Simulation summary

formula & symmetry & system & functional & remark & result & experiment \\
\hline
Sr₂UCu₂S₅ & C2/m, #12 & - & optPBE-vdW & - & computed band gap Eg 0.0 eV & - \\
Y₂AuPt₃ & P4mm, #99 & - & r2SCAN meta-GGA & - & minimum optical phonon frequency ω_min at the Γ point (imaginary modes negative) 19.29 cm⁻¹ & - \\
CsRb₂ReO₄ & I4̄, #82 & - & PET-OMat-S (machine-learned potential) & - & elastic stiffness coefficient c11 54.38 GPa; elastic stiffness coefficient c12 17.06 GPa; elastic stiffness coefficient c13 21.69 GPa; elastic stiffness coefficient c33 25.60 GPa; elastic stiffness coefficient c44 9.79 GPa & - \\
TiZr₂S₅Se & Cm, #8 & - & M05-2X & - & computed lowest direct band-gap energy E_dir 3.782 eV & - \\
Sn6Ge5Si & P3m1 & - & HSE06 hybrid DFT & - & DOS within ~0.4 eV of EF 0.103 states/eV per atom & - \\
ZrP₂O₆F₂ & P3̄m1, #164 & - & r2SCAN+D3(BJ) & - & GH 30.38 GPa; polycrystalline Young's modulus (Hill) 72.96 GPa; elastic stiffness coefficient c11 177.8 GPa; elastic stiffness coefficient c12 58.97 GPa; elastic stiffness coefficient c13 20.38 GPa & - \\
Hf₅Co & Cmmm, #65 & - & DFT (PBEsol) & - & formation energy from the elements -0.1 eV atom⁻¹ & - \\
Au₅Zn₃ & P4/mmm, #123 & at a pressure of 10 GPa & HISS & - & cell volume per atom 15 Å³/atom & - \\
FeIn3 & P42/mnm & - & SevenNet-0 (machine-learned potential) & doubtful: it relaxed to a cell whose proportions differ from the given one's by over 8% & bulk modulus K 58 GPa & - \\
CsAuHgSe₂ & Cmme, #67 & - & r2SCAN meta-GGA & - & ρ_calc 7.100 g/cc; mean nearest-neighbour distance 2.753 Å; unit-cell edge length a 6.929 Å; b-axis lattice constant 13.98 Å; unit-cell edge length c 6.646 Å; mean distance between the Se site and its first-shell neighbors 2.424 Å & - \\
AuInS₂ & P4₂/m, #84 & biaxially strained by +0.5% in the (001) plane & r2SCAN meta-GGA & doubtful: it relaxed to a cell whose proportions differ from the given one's by over 8% & harmonic average of the effective mass of holes over crystal directions 1.195 m_e; E_strained − E_unstrained 0.011 meV atom⁻¹; direction-averaged in-plane stress σip (positive for tension) 0.059 GPa & - \\
NiAs-type MgTe & P63/mmc & +4.5% biaxial strain in the (0001) plane & M06-SX & - & computed lowest direct band-gap energy E_dir 2.003 eV; harmonic average of the effective mass of holes over crystal directions 0.285 m_e; E_strained − E_unstrained 33.49 meV atom⁻¹; direction-averaged in-plane stress σip (positive for tension) 4.324 GPa & unstrained MgTe (F-43m): band gap 3.6 eV \\
Co₄PdPt₃ & P6̄m2, #187 & same cell size and shape as Co₄Ni₃Pd & OFR2 & - & magnetic moment per atom 1.0 μ_B/atom & - \\
SrCd₂Hg₆ & Immm, #71 & - & DFT (PBEsol) & without LO-TO splitting & highest Γ-point phonon frequency 119 cm⁻¹ & - \\
Ag₃BiSe₄ & Amm2, #38 & - & r2SCAN meta-GGA & - & DOS within ~0.4 eV of EF 0.545 states/eV per atom; energy relative to the I4̄2m ordering 12.13 meV atom⁻¹ & - \\
N & Pa3̄, #205 & - & DFT-LDA & - & computed band gap Eg 6.7 eV & N2 (Pa-3): optical gap 8.5 eV (film, 6 K, VUV absorption) \\
MoPd₃Si₅ & P3m1, #156 & - & PET-OMat-S (machine-learned potential) & - & elastic stiffness coefficient c44 30.89 GPa; Poisson's ratio (Hill) 0.421; aggregate compressional wave velocity VP 5.015 km/s; isotropic aggregate VS 1.848 km/s; θD^el 246.0 K & - \\
ordered Zn₀.₇₅Hg₀.₂₅Se₀.₅Te₀.₅ & Amm2, #38 & same cell size and shape as Cd₃HgSe₂Te₂ & sX-LDA & - & computed lowest direct band-gap energy E_dir 0.564 eV; median ħω of optical transitions 3.820 eV & - \\
Hf₃ZrCN₂ & R3m, #160 & - & PET-OMAD-S (machine-learned potential) & without LO-TO splitting & highest Γ-point phonon frequency 600 cm⁻¹ & - \\
ZnSc₂O & R3̄m, #166 & - & DFT (PBEsol) & - & computed band gap Eg 0.0 eV & - \\
Co₃RuNi₄ & P4/mmm, #123 & - & r2SCAN meta-GGA & - & formation energy from the elements 0.0 eV atom⁻¹ & - \\
bismuthinite (Bi₂S₃) & Pnma, #62 & under uniaxial strain of -2% in the [001] direction & r2SCAN+D3(BJ) & - & harmonic average of the effective mass of holes over crystal directions 0.888 m_e; E_strained − E_unstrained 1.896 meV atom⁻¹; σ_uniaxial (tensile > 0) -1.195 GPa & - \\
Ag3PO4 & P-43n & -0.8% uniaxial strain along [001] & r2SCAN meta-GGA & - & photon energy at which the absorption coefficient reaches 10 μm⁻¹ 4.146 eV; reflectance (589 nm) 12.54 %; real part of the complex refractive index at 589 nm 2.095; extinction coefficient κ (λ = 589 nm) 0.056; real part of the complex refractive index at 193 nm 2.008; extinction coefficient κ (λ = 193 nm) 0.942 & unstrained Ag3PO4 (cubic H2_1, P-43n): refractive index 1.975 (at 589 nm) \\
NiSi₂P₃ & Cm, #8 & atomic ordering with Cm symmetry & r2SCAN meta-GGA & - & formation energy from the elements -0.3 eV atom⁻¹ & - \\